Calculations on vanadium incorporated on the Ti sublattice in a sheet of TiCl2 (1 out of 12) with HSE06 (remark: doubtful) yield a calculated widest gap near the Fermi level of 0.568 eV and a calculated gap between filled and empty levels of 0.568 eV.
With PBEsol, we obtain for Ba incorporated on the Rb sublattice in VRb2F4 (I4/mmm) (1 out of 8) a substitution energy of 0.70 eV.
Calculations on Pt substituting for Co in La3Co2Sn7 (P2/m) (1 in 4) with r²SCAN yield a density of states within about 0.4 eV of the Fermi level of 0.559 states/eV per atom.
Calculations on the (001) surface of Ti2Sn (Pnma) (8.6 Å film) with PBEsol yield a surface energy of 1.93 J/m².
With HSE06, we obtain for the (11-20) facet of InNb4B2P (P-6m2) (8.2 Å thick layer) (remark: doubtful: it includes the strain energy of another functional's geometry) a surface energy of 2.87 J/m².
Calculations on As substituting for Co in Co2AlSi2 (P-3m1) (1 in 12) with HSE06 (remark: doubtful: it includes the strain energy of another functional's geometry) yield a substitution energy of 3.13 eV.
Calculations on MoV2Si2 (P4/mbm) with vdW-DF (remark: doubtful: it includes the strain energy of another functional's geometry) yield a formation energy of -0.28 eV per atom.
Calculations on a neutral Cu-on-Al antisite (next to 8 Cu and 4 Ni) in NiCu5Al2 (P4/mmm) (32-atom cell, from the pure elements) with HSE06 (remark: doubtful: it includes the strain energy of another functional's geometry) yield a formation energy of 1.30 eV.
Calculations on SnMnTl2Br6 (R-3) with HSE06 yield a calculated band gap of 2.68 eV.
With HSE06, we obtain for Pb5STe4 (R-3m) a volume of 32.8 Å³ per atom.
With r²SCAN, we obtain for the (010) facet of K5H3F2 (C2/m) (7.7 Å thick layer) an ionization potential of 3.60 eV.
With PBEsol, we obtain for Be substituting for Al (site 1 of 4) in GaAl4NAs4 (Cm) (3.57% Be) a calculated widest gap near the Fermi level of 0.339 eV and a calculated gap between filled and empty levels of 0.000 eV.
With r²SCAN, we obtain for Ru incorporated on the Ir sublattice in Zn2IrMg (I4/mmm) (1 out of 9) a density of states within about 0.4 eV of the Fermi level of 0.348 states/eV per atom.
With PBEsol+DMFT, we obtain for the (100) facet of ZnNi2Co (I4/mmm) (7.1 Å thick layer) a largest lasting moment of a d shell in the paramagnet of 1.743 μB and a largest instantaneous moment of a d shell of 1.893 μB.
With rVV10, we obtain for the (010) facet of CuSc3 (Immm) (9.5 Å thick layer) (remark: doubtful: it includes the strain energy of another functional's geometry) a surface energy of 1.27 J/m².
Calculations on Ir substituting for Co in ZnCo2O4 (I41/amd) (1 in 8) with PBEsol yield a calculated widest gap near the Fermi level of 0.385 eV and a calculated gap between filled and empty levels of 0.385 eV. Experimentally, ZnCo2O4 (Fd-3m) has a band gap of 1.3 eV (film, x-ray photoemission and absorption with optical spectroscopy).
Calculations on a (101) slab of Zn4Cu4Ca (film thickness ~11 Å, plane indexed on the ordered lattice) with r²SCAN yield a density of states within about 0.2 eV of the Fermi level of 0.416 states/eV per atom.
Calculations on Ta incorporated on the W sublattice in WRbCl6 (R-3m) (1 out of 4) with PBEsol (remark: doubtful: the cells may be in different spin or electronic states, so their differences needn't come from the stated change) yield a density of states within about 0.4 eV of the Fermi level of 0.699 states/eV per atom.
With PBEsol, we obtain for Y2C (Fd-3m) a density of states within about 0.4 eV of the Fermi level of 0.936 states/eV per atom.
With MS-PBEl, we obtain for AlWN2 (P3m1) (remark: doubtful: it includes the strain energy of another functional's geometry) a formation energy of -0.57 eV per atom.
Calculations on MnCsCl3 (Pm-3m) with r²SCAN yield a largest spin moment on one atom of 4.535 μB.
Calculations on the (10-11) facet of Zr2Mg (C2/m) (13.7 Å thick layer) with LDA yield a work function of 3.97 eV.
Calculations on chalcopyrite SnCdSb2 with PBEsol yield a shear modulus (Hill average) of 18.44 GPa, a Young's modulus (Hill average) of 48.41 GPa, an elastic constant C11 of 59.19 GPa, an elastic constant C12 of 35.01 GPa, an elastic constant C13 of 34.95 GPa and an elastic constant C33 of 59.01 GPa.
With r²SCAN, we obtain for TaNaN2 (I-42d) a mean electron effective mass of 0.68 electron masses.